Task: estimate the DFT (PBEsol) result for rock-salt MgS in Fm-3m (-1% uniaxial strain along [001]).
Answer: static dielectric constant κ 14.4
When unstrained MgS (rock salt, Fm-3m) is measured, the static permittivity is 11.

Task: estimate the DFT (PBEsol) result for gallium oxide in R3m.
Answer: static dielectric constant κ 20.6
When Ga2O3 (β, monoclinic, C2/m) is measured, the static permittivity is 10.

Task: estimate the DFT (PBEsol) result for half-Heusler TiPtGe.
Answer: static dielectric constant κ 23.9

Q: What does DFT (PBEsol) give for GaAlP2 in P-4m2 (biaxially strained by -1.2% in the (110) plane)?
A: The static dielectric constant κ is 11.5.

Q: What does DFT (PBEsol) give for tetragonal germanium dioxide (at a pressure of 5 GPa)?
A: The static dielectric constant κ is 13.2.
When GeO2 (P42/mnm) at ambient pressure is measured, the static permittivity is 14.5 (single crystal, in the basal plane, infrared reflectance).

Task: estimate the DFT (PBEsol) result for TiSiC2 in R3m.
Answer: static dielectric constant κ 20.0

Task: estimate the DFT (PBE) result for 4H-zinc sulfide in P63mc (biaxially strained by -0.8% in the (0001) plane).
Answer: static dielectric constant κ 9.2
In experiments on unstrained ZnS (phase not stated), the static permittivity is 8.4.

Task: estimate the DFT (PBE) result for zinc-blende ZnTe (biaxially strained by +1.2% in the (001) plane) (remark: doubtful).
Answer: static dielectric constant κ 12.4
When unstrained ZnTe (cubic, F-43m) is measured, the static permittivity is 10.4 (300 K).

Task: estimate the DFT (PBE) result for magnesium silicon nitride in R3m.
Answer: static dielectric constant κ 9.6
As measured, MgSiN2 (Pna21) has a static permittivity of 10 (powder).

Task: estimate the DFT (PBEsol) result for MgCd4ZnS6 in P3m1.
Answer: static dielectric constant κ 9.0

Task: estimate the DFT (PBE) result for zinc-blende aluminum nitride (biaxially strained by +1.6% in the (001) plane).
Answer: static dielectric constant κ 8.9
As measured, AlN (F-43m) has a static permittivity of 8.07 (film, from the ellipsometric dielectric function).

Task: estimate the DFT (PBEsol) result for Ca5Cl2Br8 in P4/n.
Answer: static dielectric constant κ 12.6

Q: What does DFT (PBE) give for alumina in Pnnm (at a pressure of 8 GPa)?
A: The static dielectric constant κ is 9.7.
Experimentally, Al2O3 (α, corundum, R-3c) at ambient pressure has a static permittivity of 9.8.

Task: estimate the DFT (PBE) result for lithium niobite in P63/mmc.
Answer: static dielectric constant κ 15.8

Task: estimate the PBE+D3(BJ) result for bismuth bromide in P21/c.
Answer: static dielectric constant κ 11.5

Task: estimate the r2SCAN meta-GGA result for Ba2ZrSnO6 in Fm-3m.
Answer: static dielectric constant κ 24.2

Q: What does DFT (PBE) give for calcium fluoride in P42/mnm?
A: The static dielectric constant κ is 6.7.
Experiment gives CaF2 (fluorite, Fm-3m) a static permittivity of 6.81 (at 1 MHz).

Task: estimate the DFT-LDA result for SiO2 in P3121.
Answer: static dielectric constant κ 4.7
As measured, it has a static permittivity of 4.5 (quartz, at 1.8 GHz).

Task: estimate the DFT (PBE) result for sellaite (magnesium fluoride) (biaxially strained by -0.8% in the (001) plane).
Answer: static dielectric constant κ 5.4
As measured, unstrained MgF2 (P42/mnm) has a static permittivity of 5.1.

Q: What does DFT (PBEsol) give for GeSiO4 in P21212 (biaxially strained by +1.2% in the (100) plane)?
A: The static dielectric constant κ is 13.0.

Q: What does DFT (PBE) give for HInO2 in Pmn21 (-1.2% biaxial strain in the (001) plane)?
A: The static dielectric constant κ is 11.6.

Task: estimate the DFT (PBEsol) result for K2ClBr in R-3m (in the Tl2ClBr lattice).
Answer: static dielectric constant κ 5.5

Task: estimate the DFT (PBE) result for RbBe2BO3F2 in R32 (in the CsBe2BO3F2 lattice).
Answer: static dielectric constant κ 6.4

Task: estimate the r²SCAN+D3(BJ) result for InAlN2 in P3m1 (biaxially strained by +1% in the (0001) plane).
Answer: static dielectric constant κ 10.2